1T-LiTiS2
functional: r²SCAN
volume: 16.1 Å³ per atom
lab value: volume 16.03 Å³/atom (diffraction)

Li2YTa2O7 (I4/mmm)
functional: r²SCAN
volume: 11.8 Å³ per atom

Sr2CoO4 (I4/mmm, #139)
functional: r²SCAN
volume: 12.8 Å³ per atom

orthorhombic In2Mo3O12
functional: r²SCAN
volume: 18.5 Å³ per atom

Ba3Al3P5 (R-3c, #167)
functional: r²SCAN+rVV10
volume: 27.0 Å³ per atom
lab value: volume 26.99 Å³/atom (200 K, diffraction)

Ba2La2O5 (Cmce, #64)
functional: HSE06
volume: 17.3 Å³ per atom

Y3C2 (P-3m1)
functional: rev-vdW-DF2
volume: 20.5 Å³ per atom

NiInF6 (R-3)
functional: r²SCAN
volume: 12.8 Å³ per atom

MoAl12 (Im-3, #204)
functional: PBEsol
volume: 16.4 Å³ per atom

CdZnSn2Sb4 (I-4, #82)
functional: r²SCAN
volume: 33.3 Å³ per atom

KMgSb (P4/nmm, #129)
functional: r²SCAN
volume: 31.9 Å³ per atom
lab value: volume 31.65 Å³/atom (diffraction)

SrNb2O6 (Pnma, #62)
functional: r²SCANh
volume: 13.1 Å³ per atom
lab value: SrNb2O6 (P21/c): volume 13.18 Å³/atom (diffraction)

beta-Si3N4
functional: r²SCAN+rVV10
volume: 10.4 Å³ per atom
lab value: volume 10.40 Å³/atom (295 K, diffraction)

SrGe2 (I41/amd, #141), spin-paired calculation
functional: r²SCAN
volume: 25.4 Å³ per atom
lab value: SrGe2 (P-3m1): volume 25.11 Å³/atom (diffraction)

AuCd3 (Pm-3m, #221)
functional: r²SCAN
volume: 19.7 Å³ per atom
lab value: AuCd3 (P63cm): volume 20.38 Å³/atom (diffraction)

AsTeSe (C2/m)
functional: r²SCAN+rVV10
volume: 27.2 Å³ per atom